Simulation summary

HSE06+D3 run on CdI2-type vanadium(II) iodide finished: a = 4.101 Å, cell parameter along the c axis = 6.873 Å, mass per unit volume = 5.054 g/cm³, mean NN distance = 2.852 Å, shortest bond length from V to its first coordination sphere = 2.852 Å, distance from vanadium to the furthest atom in its first coordination sphere = 2.852 Å [expt.: a = 4.06, c = 6.75 Å (CdI2 type, 298 K), density = 5.25 g/cm³ (X-ray density)]
DD-RSH-CAM run on cubic perovskite caesium magnesium chloride finished: calculated lowest direct band-gap energy E_dir = 7.483 eV [expt.: CsMgCl3 (P63/mmc): band gap = 8.5 eV]
HSE06 run on lead monosulfide [P21/m], at 1.5 GPa finished: calculated bandgap energy = 1.15 eV [expt.: PbS (phase not stated): band gap = 0.4 eV (298 K, depends on assumed effective masses, p-n junction measurements)]
B1WC run on Ag2GeMgSe4 [I-4], +1.6% uniaxial strain along [100] finished: calculated lowest direct band-gap energy E_dir = 1.507 eV, energy difference ΔE with respect to the unstrained lattice = 0.523 meV/atom, uniaxial normal stress (compression negative) = 0.447 GPa
PBEsol run on CGe3Si2 [Imm2], +0.75% shear strain between [010] and [100] finished: calculated bandgap energy = 0.00 eV
HSE06 run on As2Ga3N [Imm2] finished: volume = 18.4 Å³/atom
DD-PBE0 run on Li5OP [P4/mmm] finished: calculated bandgap energy = 1.70 eV
HSE06 run on AgCuHf [P4/nmm] finished: E_form = -0.01 eV/atom
PET-OMAD-S (machine-learned potential) run on NbInPb [Cmcm], on the lattice of NbInSn (remark: without LO-TO splitting) finished: ω_max(Γ) = 205 cm⁻¹
HSE06 run on IrY [P63/mmc] (remark: doubtful: it relaxed to a cell whose proportions differ from the given one's by over 8%) finished: volume = 22.4 Å³/atom [expt.: IrY (Pm-3m): volume = 19.65 Å³/atom (diffraction)]
WC run on CuMnAs [P4/nmm] (remark: not the ground state) finished: D(E) averaged from about 0.2 eV below to about 0.2 eV above E_F = 0.648 states/eV per atom, spin polarization P close to the Fermi level = -10.56 %, highest spin moment of any atom = 2.695 μ_B [expt.: CuMnAs (tetragonal Cu2Sb type, P4/nmm): ordered moment = 3.6 μB (film, for Mn, 300 K, neutron diffraction)]
GAM run on Ca3MgO4 [P-43m], on the lattice of MgCd3O4 finished: softest optical mode frequency at q = 0 (negative if unstable) = 181.8 cm⁻¹